Simulation summary

crystal & symmetry & system & theory & remark & result & measured \\
\hline
Nb$_{3}$TaMo$_{4}$ & #123 & - & MS-PBEl & - & DOS near E$_{F}$ (about ±0.2 eV) 0.629 states/eV per atom & - \\
RhNi6Au & P4/mmm & - & DFT (PBEsol) & - & DOS near E$_{F}$ (about ±0.2 eV) 1.480 states/eV per atom; spin polarization P close to the Fermi level -57.25 %; largest on-site spin moment 0.794 Bohr magnetons; magnetocrystalline anisotropy energy (positive for an easy axis) 0.092 meV atom⁻¹; magneto-crystalline anisotropy energy (MAE) per volume (positive values favour an easy axis) 1.261 MJ/m³; orbital magnetic moment of the most magnetic element 0.043 Bohr magnetons & - \\
Sc$_{4}$AgNi$_{2}$Hg & #166 & - & HSE06 hybrid DFT & - & DOS near E$_{F}$ (about ±0.2 eV) 0.523 states/eV per atom & - \\
Ca$_{3}$YPt$_{4}$ & #139 & -0.75% [001] uniaxial strain & AM05 & - & DOS near E$_{F}$ (about ±0.2 eV) 0.313 states/eV per atom & - \\
Ba2Cu2AsSbF2 & P4mm & -2.4% biaxial strain in the (001) plane & HSE06 hybrid DFT & - & DOS near E$_{F}$ (about ±0.2 eV) 0.244 states/eV per atom & - \\
D022 VPt$_{3}$ & #139 & (100)-plane biaxial strain: +1.5% & OFR2 & - & DOS near E$_{F}$ (about ±0.2 eV) 0.835 states/eV per atom; mean Fermi speed 3.594 10⁵ m/s; spin polarization P close to the Fermi level 36.67 %; largest on-site spin moment 1.027 Bohr magnetons & unstrained VPt3 (phase not stated): ordered moment = 1 μB (for V, 1.7 K, atomically ordered) \\
Pd$_{3}$TeS$_{3}$Se$_{2}$ & #156 & - & r2SCAN+D3(BJ) & - & DOS near E$_{F}$ (about ±0.2 eV) 0.394 states/eV per atom & - \\
MnGa4 & Im-3m & - & HSE06 hybrid DFT & not the ground state & DOS near E$_{F}$ (about ±0.2 eV) 0.289 states/eV per atom; spin polarization P close to the Fermi level 41.43 %; largest on-site spin moment 1.827 Bohr magnetons & ordered moment = 0.8 μB (cubic PtHg4 type, for Mn, 1.5 K, neutron powder diffraction) \\
Y$_{2}$AsSb & #156 & at 6 GPa & DFT (PBEsol) & - & DOS near E$_{F}$ (about ±0.2 eV) 0.195 states/eV per atom & - \\
Y$_{2}$TaMoCSi$_{2}$ & #8 & lattice fixed to that of Y$_{2}$CrMoCSi$_{2}$ & DFT-LDA & - & DOS near E$_{F}$ (about ±0.2 eV) 0.443 states/eV per atom & - \\
SrCu$_{3}$Al$_{2}$ & #191 & - & DFT-LDA & - & DOS near E$_{F}$ (about ±0.2 eV) 0.533 states/eV per atom & - \\
Ta$_{4}$InGa & #12 & under biaxial strain of +2% in the (001) plane, other dimensions fixed & r2SCAN meta-GGA & - & DOS near E$_{F}$ (about ±0.2 eV) 0.831 states/eV per atom; strain energy 15.58 meV atom⁻¹; average in-plane stress (tensile positive) 6.546 GPa & - \\
Hf$_{4}$AlC$_{2}$As & #187 & lattice fixed to that of Hf$_{4}$SnC$_{2}$As & rMGGAC & - & DOS near E$_{F}$ (about ±0.2 eV) 0.373 states/eV per atom & - \\
Mn2CrSe4 & P-42m & - & rev-vdW-DF2 & doubtful: the run may have ended in a false, metastable or unconverged electronic or spin state & DOS near E$_{F}$ (about ±0.2 eV) 1.117 states/eV per atom; spin polarization P close to the Fermi level -40.01 %; largest on-site spin moment 3.543 Bohr magnetons & - \\
Ti$_{4}$Mo & #87 & - & r2SCAN meta-GGA & - & DOS near E$_{F}$ (about ±0.2 eV) 1.500 states/eV per atom & - \\
Nb$_{3}$Ir$_{3}$Ge$_{2}$Si & #189 & - & LAK & doubtful: the average over energy may be far from the value at the Fermi level itself, and can even change the other way & DOS near E$_{F}$ (about ±0.2 eV) 0.812 states/eV per atom & - \\
Rh5Ni & Cmmm & - & DFT-LDA & - & DOS near E$_{F}$ (about ±0.2 eV) 1.720 states/eV per atom & - \\
Y$_{2}$ZrIr$_{3}$ & #123 & (001)-plane biaxial strain: +2% & BLYP & doubtful & DOS near E$_{F}$ (about ±0.2 eV) 0.629 states/eV per atom & - \\
Sc$_{4}$MoIr$_{3}$ & #139 & - & PBEsol+SOC & - & DOS near E$_{F}$ (about ±0.2 eV) 0.962 states/eV per atom; largest single-atom μ$_{orb}$ (magnitude) 0.067 Bohr magnetons & - \\
SrLi$_{2}$Pt & #63 & - & HSE06 hybrid DFT & - & DOS near E$_{F}$ (about ±0.2 eV) 0.267 states/eV per atom & - \\
SnIn$_{2}$GeP$_{4}$ & #42 & (001)-plane biaxial strain: -3% & mBEEF & - & DOS near E$_{F}$ (about ±0.2 eV) 0.126 states/eV per atom & - \\
BaLa$_{2}$Fe & #166 & - & DFT (PBEsol) & - & DOS near E$_{F}$ (about ±0.2 eV) 0.966 states/eV per atom; mean Fermi speed 2.496 10⁵ m/s; G$_{H}$ 8.12 GPa; isotropic Young's modulus in the Voigt–Reuss–Hill (VRH) scheme 21.51 GPa; C$_{11}$ 38.73 GPa; C$_{12}$ 11.10 GPa & - \\
Sc2Au2Zn3 & C2/m & -1.2% biaxial strain in the (100) plane & r2SCAN meta-GGA & - & DOS near E$_{F}$ (about ±0.2 eV) 0.506 states/eV per atom; strain energy 2.312 meV atom⁻¹; average in-plane stress (tensile positive) -1.717 GPa & - \\
MoReS$_{4}$ & - & 2D form, strained +3% along both in-plane axes & DFT-LDA & - & DOS near E$_{F}$ (about ±0.2 eV) 0.426 states/eV per atom & - \\